{"formula": "Fe7As", "sg": "C2/m", "xc": "r²SCAN", "mean atomic volume [Å³ per atom]": 12.1}
{"formula": "PdNa6I8", "sg": "Fm-3m", "xc": "r²SCAN", "mean atomic volume [Å³ per atom]": 34.9}
{"formula": "ScCr6Ge6", "sg": "P6/mmm", "case": "no spin", "xc": "r²SCAN", "mean atomic volume [Å³ per atom]": 13.8}
{"formula": "Bi3HgMg2Rb3", "sg": "Cmme", "xc": "r2SCAN+rVV10", "mean atomic volume [Å³ per atom]": 37.2}
{"formula": "YPO4 (yttrium phosphate)", "sg": "F-43m", "xc": "r²SCAN", "mean atomic volume [Å³ per atom]": 24.9, "measured": "YPO4 (I41/amd): volume 11.94 Å³/atom (diffraction)"}
{"formula": "Ag3F8", "sg": "C2/m", "xc": "r²SCAN", "mean atomic volume [Å³ per atom]": 16.7, "measured": "Ag3F8 (P21/c): volume 13.71 Å³/atom (diffraction)"}
{"formula": "Cu2CaO2", "sg": "I4_1/amd", "xc": "GGA-PBE", "mean atomic volume [Å³ per atom]": 13.6}
{"formula": "B2 AlPt", "xc": "GGA-PBE", "mean atomic volume [Å³ per atom]": 14.8}